DFT results

tetragonal NiCaN (space group P4$_2$/mmc)
functional: optB86b-vdW
volume: 14.6 Å³/atom
experiment: volume 14.98 Å³/atom (diffraction)

La3Ni2S6 (space group I4/mmm), -1.2% biaxial strain in the (001) plane
functional: optB86b-vdW
density of states within about 0.4 eV of the Fermi level: 0.617 states/eV per atom

HfTiNbSn (space group P4mm), +1.6% biaxial strain in the (001) plane
functional: r²SCAN
calculated band gap: 0.00 eV

orthorhombic Al$_2$AuPd$_6$ (space group Fmmm)
functional: PBEsol
elastic Debye temperature: 289.8 K

hexagonal Ga$_3$PdAgRhY$_3$ (space group P$\bar{6}$), -0.75% uniaxial strain along [11-20]
functional: r2SCAN+D3(BJ)
density of states within about 0.2 eV of the Fermi level: 0.757 states/eV per atom
energy relative to the unstrained cell: 0.222 meV/atom
uniaxial stress, positive in tension: -0.538 GPa

SrMgNi4Sn2 (space group R-3m)
functional: PBEsol
density of states within about 0.2 eV of the Fermi level: 0.610 states/eV per atom

Sc6ZrSnO2 (space group Cm)
functional: r²SCAN
elastic Debye temperature: 374.4 K

orthorhombic AuUCsSe$_3$ (space group Cmcm)
functional: PBEsol+SOC
net magnetic moment: 0.28 μB/atom

tetragonal In$_2$B$_2$PSb$_3$ (space group P$\bar{4}$m2)
functional: r²SCAN
elastic Debye temperature: 306.2 K

tetragonal PtCo$_3$Mn$_4$ (space group P4/mmm)
functional: r²SCAN
bulk modulus: 195 GPa

tetragonal Cr$_2$YSi$_2$ (space group I4/mmm), -2% biaxial strain in the (001) plane
functional: PBEsol+SOC
net magnetic moment: 0.00 μB/atom

tetragonal Hf$_2$OCl$_5$ (space group I4/mmm), -2% biaxial strain in the (001) plane
functional: PBEsol
volume: 25.9 Å³/atom